First-principles data

ZrSi3O8 (Fmm2); HSE06@PBE; theoretical band-gap energy: 6.5 eV
LiLaGeP2 (Pmmm); SevenNet-0 (machine-learned potential); K_0: 58 GPa
divanadium hydride (C2/m); PBE; electronic density of states near the Fermi level (within about 0.2 eV): 0.732 states/eV per atom; mean Fermi speed: 3.349 10⁵ m/s
4H-carborundum; HSE06; theoretical band-gap energy: 3.2 eV; vs experimental value: band gap 3.1 eV (4H, 298 K)
titanium monosilicide (Cmmm); rSCAN; electronic density of states near the Fermi level (within about 0.2 eV): 0.542 states/eV per atom
trinickel tellurate (R3), AFM, alternating (10-10) planes; PBE (remark: doubtful: it includes the strain energy of another functional's geometry); relative energy E_rel (FM-initialized state taken as zero): -26.36 meV per Ni atom
Hf2FePt3 (R-3m); PBEsol; E_f: -0.7 eV atom⁻¹
ZrCl4 (P2/c), at 6 GPa; r²SCAN+D3(BJ) (remark: doubtful); directionally averaged hole effective mass (harmonic mean): 1.214 m_e
Ta2MoCo9 (R-3m); PBE (remark: doubtful: it includes the strain energy of another functional's geometry); E_f: -0.1 eV atom⁻¹
rubidium hexaiodotellurate(IV) (Fm-3m); PBE; volume per atom: 47 Å³/atom
Mg2Ni2Ta2O9 (P-3c1); PBE+U; largest local spin magnetic moment μ_spin: 1.790 μ_B
Fe2Mn (I4/mmm), uniaxial strain ε = -4.5% along [110]; PBEsol (remark: doubtful); a: 2.409 angstrom; c-axis length: 10.76 angstrom; crystallographic density D_x: 8.882 g cm⁻³; mean nearest-neighbor separation: 2.403 angstrom; distance from iron to the closest atom in its first coordination shell: 2.403 angstrom; longest center-to-vertex distance in the Fe coordination polyhedron: 2.571 angstrom
ordered Mg0.2Zn0.8O (C2/m), biaxially strained by -1.5% in the (001) plane; PBEsol; minimum optical phonon frequency ω_min at the Γ point (imaginary modes negative): 126.7 cm^-1; orientationally averaged electronic relative permittivity ε_r,∞: 4.861; n_avg (long-wavelength limit, mean over directions): 2.205
Fe3ZnC (Pm-3m), -0.8% biaxial strain in the (001) plane; CHGNet 0.3.0 (machine-learned potential); volume per atom: 11 Å³/atom
LaYAl2O6 (I-42m), -1.5% biaxial strain in the (001) plane; SevenNet-0 (machine-learned potential); volume per atom: 11 Å³/atom
GeSi2O6 (C222), +1.5% uniaxial strain along [010], other dimensions held; PBEsol; strain-induced change in total energy: 1.196 meV atom⁻¹; uniaxial normal stress (compression negative): 2.205 GPa
ordered Zr0.4Hf0.6N (I4/mmm); PBEsol; E_f: -2.0 eV atom⁻¹
CsCl-type titanium monoaluminide; WC; electronic density of states near the Fermi level (within about 0.2 eV): 1.185 states/eV per atom; mean Fermi speed: 2.682 10⁵ m/s
Cu2O (Pn-3m), -3% uniaxial strain along [111]; PET-MAD-S 1.6 (machine-learned potential); strain-induced change in total energy: 0.689 meV atom⁻¹; uniaxial normal stress (compression negative): -0.646 GPa
alpha-protactinium metal; r²SCAN+SOC; volume per atom: 25 Å³/atom; vs experimental value: volume 24.94 Å³/atom (diffraction)
aluminium arsenate (I-4), uniaxial strain ε = -3% along [001]; PBE+D3; theoretical minimum direct energy gap: 4.614 eV
NaCl-type caesium chloride; PBE+D3 (remark: doubtful; without LO-TO splitting); highest Γ-point phonon frequency: 105 cm^-1; vs experimental value: CsCl (Pm-3m): highest zone-centre phonon 101 cm⁻¹ (film, far-infrared transmission)
Hf2Si (I4/mcm); PBEsol; c-axis resistivity–mean free path product: 10.96 10⁻¹⁶ Ω m²
cubic CuRh2O4; PBE; largest local spin magnetic moment μ_spin: 0.244 μ_B; vs experimental value: CuRh2O4 (I41/amd): ordered moment 0.56 μB (for Cu, reduced by quantum fluctuations, at 4 K, by neutron diffraction, on a powder)